GGA-PBEsol predicts that SiSn (P3m1) has a volume of 26.7 A^3/atom.

GGA-PBEsol predicts that GeHfN₂ (P4/mmm) (remark: doubtful: two programs disagree under PBEsol; without LO-TO splitting) has a highest phonon wavenumber at q = 0 (without LO–TO splitting) of 448 1/cm.

LDA gives a two-dimensional crystal of S₃SiZn (in the CdSiS₃ lattice) (remark: doubtful) a work function of 5.35 eV.

GGA-PBEsol predicts that Bi₄CZr₄ (I4/mmm) has a density of electronic states g(E) within roughly 0.2 eV on either side of the Fermi level of 0.989 states/eV per atom, a C11 of 71.88 GPa, a C12 of 43.38 GPa, a C13 of 56.92 GPa, a C33 of 117.6 GPa and a C44 of -12.14 GPa.

PW91 predicts that Ni (Fm-3m) (remark: doubtful) has a volume of 10.8 A^3/atom. Experiment gives it a volume of 10.94 Å³/atom (diffraction).

r²SCAN predicts that AuInK₆S₄ (R-3) (remark: doubtful: it includes the strain energy of another functional's geometry) has an E_f of -0.99 eV per atom.

rVV10 predicts that MgO (P4/mmm) has a density of 2.110 g/cc, a mean nearest-neighbour (NN) spacing of 2.000 Å, a lattice parameter along the a axis of 2.828 Å and an average of the 4 shortest interatomic distances from the Mg site of 2.000 Å. In experiments on MgO (periclase, Fm-3m), the density is 3.6 g/cm³ (298 K).

PET-OMAD-S (machine-learned potential) predicts that CNbTa (P3m1) (uniaxial strain ε = +2.4% along [1-100]) has a strain energy of 6.430 meV atom⁻¹ and a uniaxial stress (tension positive) of 6.192 GPa.

GGA-PBE gives AlGaN₂ (Pmn2₁) (+0.8% (001) biaxial strain) an electron band mass of 0.24 m_0.

GLLB-SC gives AsF5 (I4/m) (-0.5% biaxial strain in the (001) plane) a calculated E_g (direct) of 6.644 eV.

LDA predicts that LiNa₃S₄ (P-3m1) has an electron band mass of 0.63 m_0.

GGA-PBEsol gives HfO₄Zr (P-4m2) (uniaxial strain ε = +0.8% along [110]) (remark: without LO-TO splitting) a highest phonon wavenumber at q = 0 (without LO–TO splitting) of 650 1/cm.

GGA-PBEsol predicts that EuFeO₆Ti₂ (Fm-3m) (at p = 12 GPa) has a lattice parameter along the a axis of 7.532 Å, a density of 6.210 g/cc, a mean nearest-neighbour (NN) spacing of 2.039 Å and an average of the 12 shortest interatomic distances from the Fe site of 2.663 Å.

GGA-PBEsol gives InPPt₂Y (P4/nmm) a lattice parameter along the a axis of 4.374 Å, a length of lattice vector c of 10.00 Å, a density of 10.85 g/cc, a mean nearest-neighbour (NN) spacing of 2.629 Å, a shortest Pt nearest-neighbour distance of 2.368 Å and a maximum distance from Pt to its first-shell neighbors of 2.643 Å.

PET-OMAD-S+D3(BJ) (machine-learned potential) predicts that 24R-CSi (R3m) (uniaxial strain ε = -1.2% along [1-100]) has a volume of 10.1 A^3/atom. Experiment gives unstrained CSi (24-layer polytype, R3m) a volume of 10.37 Å³/atom (diffraction).

LDA gives Al₂Ti (Fm-3m) a lowest ω_opt(Γ) (< 0 if imaginary) of 242.7 1/cm.

HSE06@PBE predicts that Al₂As₄BGa (P-42m) (+2.4% biaxial strain in (001), no Poisson relaxation) has a calculated band gap E_g of 0.99 eV.

GGA-PBEsol gives B2 AlCo (Pm-3m) a density of 6.345 g/cc, a mean nearest-neighbour (NN) spacing of 2.444 Å, a lattice parameter along the a axis of 2.823 Å and an average of the 8 shortest interatomic distances from the Al site of 2.444 Å. In experiments on AlCo (Pm-3m), the density is 6.1 g/cm³ and a = 2.86 Å.

optB86b-vdW gives CoGeNiSi (Pmm2) (-3% (100) biaxial strain) (remark: doubtful: it relaxed to a cell whose proportions differ from the given one's by over 8%) a calculated band gap E_g of 0.00 eV.

GGA-PBEsol predicts that CN₃V₄ (Cmmm) (in the Nb₄CN₃ lattice) has a total magnetic moment per atom of 0.00 μB/atom.

GGA-PBE predicts that Fe₃NiPtRu (P3m1) (remark: not the ground state) has a density of electronic states g(E) within roughly 0.2 eV on either side of the Fermi level of 1.155 states/eV per atom, a degree of spin polarisation around E_F of 28.76 % and a highest spin moment of any atom of 2.520 μ_B.

LDA gives cubic antiperovskite Ba₃NSb (Pm-3m) a volume of 31.5 A^3/atom.

GGA-PBE predicts that H₂KNaTe₂ (Pm) (uniaxial strain ε = +1.2% along [010]) has a volume of 29.3 A^3/atom.

vdW-DF2 gives AgAu₆In₂Pd (P3m1) a calculated band gap E_g of 0.00 eV.

GGA-PBEsol predicts that LiPd2Sn (Fm-3m) has a volume of 15.3 A^3/atom. When LiPd2Sn (Fm-3m) is measured, the volume is 15.36 Å³/atom (diffraction).

MACE-MPA-0 (machine-learned potential) gives Ta2O5 (Pmmn) (remark: doubtful) an energy relative to the I4/mmm phase of -124.2 meV atom⁻¹.

PBE+U gives In₄O₇V₂ (P-3m1) a volume of 18.5 A^3/atom.

GGA-PBE gives Cu₂O₂Sr (I4₁/amd) (+2% (001) biaxial strain) a volume of 15.6 A^3/atom.

HSE06 predicts that MgO₈Zn₇ (Pm) has a calculated E_g (direct) of 2.655 eV.

GGA-PBEsol gives FeSb (Cmcm) a volume of 16.8 A^3/atom.

GGA-PBE gives Cl₅K₄Na (C2/m) (+2% biaxial strain in (001), no Poisson relaxation) a calculated E_g (direct) of 4.868 eV.

GGA-PBEsol gives Cr₃MgO₁₀Sr₄ (I-4m2) a density of electronic states g(E) within roughly 0.4 eV on either side of the Fermi level of 0.330 states/eV per atom and a degree of spin polarisation around E_F of 93.29 %.